First-principles data

RuSiTi (No. 62), (010) face, film 3.9 angstroms in thickness by PBEsol => surface energy 2.32 J/m2
AuPd<sub>3</sub>Sn, (001) slab, ~9 Å thick, indexed on the ordered crystal's axes by HISS => calculated band gap 0.00 eV
TiNiAl2 (P3m1), neutral Al-on-Ti antisite, 36-atom cell by PBEsol => density of states within about 0.4 eV of the Fermi level 0.638 states/eV per atom
ε-NNi<sub>3</sub>, Al-on-Ni substitution, site fraction 1/18 by r²SCAN+rVV10 => density of states within about 0.4 eV of the Fermi level 0.545 states/eV per atom
AgBa<sub>2</sub>O<sub>4</sub> (No. 139) by MS-PBEl => density of states within about 0.2 eV of the Fermi level 0.107 states/eV per atom
K2RuF2Cl4 (C2/m), neutral Ru vacancy, 36-atom cell, from the pure elements by PBEsol => defect formation energy 6.40 eV
CuGa<sub>3</sub>Sc<sub>2</sub> (No. 156), (11-20) face, film 8.4 angstroms in thickness by HISS => calculated band gap 0.00 eV
ordered Ge<sub>0.25</sub>Si<sub>0.75</sub> (No. 122) by HSE06 => volume 20.7 Å³/atom
AgGaLa<sub>4</sub> (No. 124), Hf-on-La substitution, site fraction 1/16 by HSE06 => density of states within about 0.4 eV of the Fermi level 1.007 states/eV per atom
InAsS3, Si substituting for As in a sheet, 1 in 4 by PBEsol (remark: doubtful) => net spin moment of the cell 0.333 μB, largest spin moment on one atom 0.050 μB
AlGa<sub>2</sub>InP<sub>4</sub> (No. 82), Cd-on-Al substitution, site fraction 1/4 by MS0 (remark: doubtful: it includes the strain energy of another functional's geometry) => substitution energy 2.47 eV
AgCs<sub>2</sub>I<sub>6</sub>La (No. 164), (10-10) face, film 21.7 angstroms in thickness by PBEsol+D3 => ionization energy 4.86 eV
Cs<sub>3</sub>FH<sub>2</sub> (No. 139), (110) face, film 12.2 angstroms in thickness by r2SCAN => surface energy 0.11 J/m2
CuLi<sub>5</sub> (No. 38) by r²SCAN+SOC (remark: doubtful: it includes the strain energy of another functional's geometry) => energy of formation 0.05 eV/atom
BaCaLa<sub>2</sub>Rh (No. 123) by r2SCAN => lattice constant a 5.636 Å, lattice constant c 6.079 Å
Cd<sub>2</sub>S<sub>3</sub>SeZn<sub>2</sub> (No. 160), neutral S-on-Se antisite, 32-atom supercell by r2SCAN => mean outward shift of the defect site's first shell of neighbours -0.078 Å, largest shift of a host atom 0.080 Å
Au<sub>3</sub>Cu<sub>5</sub>In (No. 44) by r2SCAN => density 12.89 g/cm³, mean distance to the nearest neighbour 2.631 Å, lattice constant a 3.687 Å, lattice constant b 8.519 Å, lattice constant c 8.397 Å, mean distance from Cu to its 12 nearest neighbours 2.734 Å
CaMnNiP2 (I-4m2), neutral Ca vacancy, 25-atom cell by PBEsol => density of states within about 0.4 eV of the Fermi level 0.613 states/eV per atom
Pd<sub>14</sub>SnTi (No. 123), neutral vacant Pd site (site 5 of 5), 32-atom supercell by r2SCAN => density of states within about 0.4 eV of the Fermi level 0.894 states/eV per atom
SSe<sub>2</sub>Sr<sub>3</sub> (No. 71) by HSE06 => volume 29.7 Å³/atom
TaGe2 (P6222), (0001) surface, 4.5 Å film by r2SCAN (remark: doubtful) => work function 4.28 eV
Ta<sub>8</sub>Ti (No. 139), (100) face, film 14.7 angstroms in thickness by HSEsol => density of states within about 0.2 eV of the Fermi level 0.914 states/eV per atom
AlCoCu (No. 11), (100) face, film 3.8 angstroms in thickness by r²SCAN+rVV10 => work function 4.46 eV
B<sub>3</sub>CsH<sub>3</sub> (No. 225), Si-on-B substitution, site fraction 1/24 by TM (remark: doubtful: it includes the strain energy of another functional's geometry) => substitution energy 3.53 eV
C<sub>2</sub>Ge<sub>2</sub>Nb<sub>3</sub>Ti (No. 156), (11-20) face, film 4.7 angstroms in thickness by HSE12s (remark: doubtful: it includes the strain energy of another functional's geometry) => surface energy 2.39 J/m2
BaBiCaCuO<sub>5</sub> (No. 99), neutral vacant Ca site, 36-atom supercell by HSE06 (remark: doubtful) => spin polarisation near the Fermi level 28.58 %, net spin moment of the cell 3.443 μB, largest spin moment on one atom 0.692 μB
AsCa<sub>2</sub>Cu<sub>2</sub>P (No. 187), (11-20) face, film 6.1 angstroms in thickness by r2SCAN => ionization energy 4.22 eV
Ga<sub>3</sub>V<sub>5</sub> (No. 119), neutral H in an interstitial position, supercell size: 32 atoms, chemical potential limit: V-rich by r²SCAN+D3(BJ) (remark: doubtful: the cell's symmetry or starting geometry may have kept it from a lower structure) => defect formation energy 0.36 eV
Fe2Pt3Ni4 (C2/m) by HSE12 (remark: doubtful: the cell isn't fully relaxed) => density of states within about 0.4 eV of the Fermi level 0.287 states/eV per atom, spin polarisation near the Fermi level -24.74 %, largest spin moment on one atom 3.580 μB
CuAu-ordered CuInS2 (P-4m2), Ta substituting for In, 1 in 8 by r2SCAN => lattice constant a 3.957 Å, lattice constant c 5.402 Å, mean distance from the doped site to its 4 nearest neighbours 2.339 Å, change in volume per atom -0.338 %
L10 MnPd (No. 123) by r2SCAN => lattice constant a 2.900 Å, lattice constant c 3.539 Å; vs experiment: a = 2.877, c = 3.585 Å (diffraction)
PbSSnTe (No. 11) by PET-OMAD-S (machine-learned potential) => energy of formation -0.40 eV/atom